When VOBr (Pmmn) is measured, the volume is 17.92 Å³/atom (diffraction). Calculations on VOBr (Pmmn, #59) with rVV10 yield an average volume per atom of 18.1 Å3/atom. Measurements on unstrained GaCuO2 (R-3m) find a volume of 11.32 Å³/atom (diffraction). With DFT-LDA, we obtain for delafossite GaCuO2 (biaxially strained by +0.5% in the (10-10) plane) an average volume per atom of 10.7 Å3/atom. With HSE06 hybrid DFT, we obtain for Al4Ga3La (P4/mmm, #123) an average volume per atom of 20.1 Å3/atom. Experiment gives unstrained SnSb2Te4 (R-3m) a volume of 31.94 Å³/atom (diffraction). Calculations on SnSb2Te4 (R-3m, #166) (biaxially strained by +2.4% in the (0001) plane) with rVV10 yield an average volume per atom of 34.8 Å3/atom. Calculations on Zn2Rh3Ta (P4/mmm, #123) with r2SCAN+SOC yield an average volume per atom of 14.3 Å3/atom. With TPSS, we obtain for Sc2RuAl (Fm-3m) an average volume per atom of 17.6 Å3/atom. With HSE06+D3(BJ), we obtain for Ga4TeSe2S (Pm) an average volume per atom of 24.4 Å3/atom. Calculations on VTaNb (Imma, #74) with HSE06 hybrid DFT yield an average volume per atom of 16.8 Å3/atom. Calculations on AlLiCs2Cl6 (P-3m1, #164) with PET-OMat-S (machine-learned potential) yield an average volume per atom of 29.0 Å3/atom. Calculations on GaIn5As2Sb4 (C2, #5) (biaxially strained by +1.5% in the (001) plane) with DFT (PBEsol) yield an average volume per atom of 31.8 Å3/atom. With PET-MAD-S 1.6 (machine-learned potential), we obtain for GaInB2As4 (Amm2, #38) an average volume per atom of 19.1 Å3/atom. Calculations on ZnCuMg (Pm, #6) with HISS yield an average volume per atom of 15.3 Å3/atom.